Simulation summary

Task: estimate the Stillinger-Weber (force field) result for HgZn2SeTe2 in P3m1.
Answer: bulk modulus 54 GPa

Q: What does r2SCAN give for TiCu2Al in P4mm?
A: The electronic density of states near the Fermi level (within about 0.2 eV) is 0.578 states/eV per atom and the average Fermi velocity is 3.940 10⁵ m/s.

Task: estimate the PBE0@PBE result for a 2D sheet of ordered AlSe0.5S0.5 in R3m (2 layers) (remark: doubtful).
Answer: valence band maximum below the vacuum level 6.6 eV

Task: estimate the PBEsol result for Pt3Ge2 in Cmcm.
Answer: lattice constant a 3.457 Å, cell parameter along the b axis 12.17 Å, lattice parameter c 7.597 Å, volumetric mass density 15.18 g/cc, average nearest-neighbor distance 2.558 Å and mean Ge–neighbor distance (7 nearest neighbors) 2.584 Å

Task: estimate the PBEsol result for the (001) surface of Pd in Fm-3m (17.7 Å film).
Answer: electronic density of states near the Fermi level (within about 0.2 eV) 2.276 states/eV per atom

Measurements on MoCo2B4 (Immm) find a volume of 8.34 Å³/atom (diffraction).
Q: What does PET-MAD-S 1.6 (machine-learned potential) give for MoCo2B4 in Immm?
A: The atomic volume is 8 Å³ per atom.

Task: estimate the HSE03 result for MgZn4S2O3 in Cm.
Answer: calculated electronic band gap 1.9 eV

Q: What does PBE0@PBE give for a (100) slab of HfGeO4 in Cmmm (6.5 Å film)?
A: The calculated electronic band gap is 4.3 eV.

Task: estimate the PBEsol result for a (11-20) slab of ordered In0.5Al0.5Sb in P3m1 (11.2 Å film).
Answer: E_surf 0.4 J/m2

Task: estimate the MACE-MPA-0 (machine-learned potential) result for an Al dopant on a Co site (site 3 of 3) in Fe9Co7 in Pm-3m (1 in 14).
Answer: energy of substitution 0.1 eV

Task: estimate the r2SCAN result for a Re dopant on a W site in tetragonal WSi2 (1 in 9) (remark: doubtful: it includes the strain energy of another functional's geometry).
Answer: energy of substitution 0.1 eV

Q: What does PBE0 give for the (100) surface of AlGaN2 in P-4m2 (11.0 Å film)?
A: The valence band maximum below the vacuum level is 6.7 eV.

Task: estimate the SCAN result for substitutional P in C in Fd-3m (1 in 32) (remark: doubtful).
Answer: total spin magnetic moment of the cell 0.139 Bohr magnetons and maximum site-projected spin moment 0.007 Bohr magnetons

Q: What does SevenNet-l3i5+D3(BJ) (machine-learned potential) give for SnGe2O6 in C2?
A: The E_form is -1.6 eV/atom.

Task: estimate the r2SCAN result for a (100) slab of ordered PbS0.8Se0.2 in C2/m (18.5 Å film).
Answer: calculated electronic band gap 0.9 eV

Task: estimate the r2SCAN result for CuNiSeS in P3m1.
Answer: atomic volume 17 Å³ per atom

Task: estimate the LDA result for a P dopant on a Ge site in Si4C3Ge in Amm2 (1 in 4).
Answer: electronic density of states near the Fermi level (within about 0.4 eV) 0.094 states/eV per atom

Task: estimate the PBEsol result for a neutral Ge vacancy in MgGeO3 ilmenite (40-atom cell, from the pure elements).
Answer: E_f 11.3 eV

Q: What does PBEsol give for a neutral Li interstitial in Mg2AlInP2O10 in P21 (32-atom cell, from the pure elements)?
A: The E_f is -0.3 eV.

Q: What does rev-vdW-DF2 give for CrVSe2Te2 in P-6m2?
A: The electronic density of states near the Fermi level (within about 0.4 eV) is 0.658 states/eV per atom, the spin polarization near the Fermi level is -7.38 % and the maximum site-projected spin moment is 0.780 Bohr magnetons.

Q: What does PBE give for InGa5As2Sb4 in P1?
A: The lattice constant a is 4.339 Å, the cell parameter along the b axis is 7.524 Å and the lattice parameter c is 11.49 Å.

Q: What does GFN1-xTB (tight binding) give for ordered Sn0.5Si0.5 in F-43m?
A: The atomic volume is 27 Å³ per atom.

Q: What does revPBE give for a Cu dopant on a Pd site (next to 4 Co, 4 Pd and 4 Pt) in MnCoPd3Pt3 in P-4m2 (16.7% Cu)?
A: The electronic density of states near the Fermi level (within about 0.4 eV) is 1.022 states/eV per atom, the spin polarization near the Fermi level is -28.90 %, the total spin magnetic moment of the cell is 14.66 Bohr magnetons and the maximum site-projected spin moment is 3.830 Bohr magnetons.

Task: estimate the PBE result for a (11-20) slab of beta-TeO3 (7.6 Å film).
Answer: calculated direct band gap 0.404 eV

Q: What does PBE give for a Sb dopant on a Si site in ordered PtGe0.5Si0.5 in Pmc21 (under +1% of biaxial strain in the (001) plane (on the ordered crystal's own axes), 25% Sb)?
A: The electronic density of states near the Fermi level (within about 0.4 eV) is 0.292 states/eV per atom.

Q: What does r2SCAN give for Bi4P4Te3S3 in P2/m (remark: doubtful: it includes the strain energy of another functional's geometry)?
A: The ΔH_mix relative to Bi2P2Te3 (R-3m) and Bi2P2S3 (R-3m) is -28.83 meV atom⁻¹.

Q: What does PBEsol give for InGa5Al4Sb10 in Pm (remark: doubtful: the gap is so narrow that the bands may be inverted)?
A: The effective mass of electrons is 0.02 m₀.

Experiment gives In2Ge2O7 (C2/m) a volume of 12.54 Å³/atom (diffraction).
Task: estimate the PBEsol result for monoclinic In2Ge2O7.
Answer: atomic volume 13 Å³ per atom

Q: What does PBE give for a Te dopant on a Se site (site 1 of 2) in Cd3S2Se in Cm (1 in 6) (remark: doubtful: it includes the strain energy of another functional's geometry)?
A: The energy of substitution is 0.5 eV.

Q: What does PBEsol give for the (11-20) surface of WMoC in P3m1 (6.1 Å film)?
A: The electronic density of states near the Fermi level (within about 0.2 eV) is 0.818 states/eV per atom.

Q: What does PBE+D3(BJ) give for a neutral S-on-Se antisite (site 2 of 2) in ordered InSe0.5S0.5 in P3m1 (32-atom cell, from the pure elements)?
A: The E_f is -0.3 eV.

Task: estimate the PBE result for the (010) surface of CaTi2O5 in Pmmn (17.6 Å film).
Answer: valence band maximum below the vacuum level 6.7 eV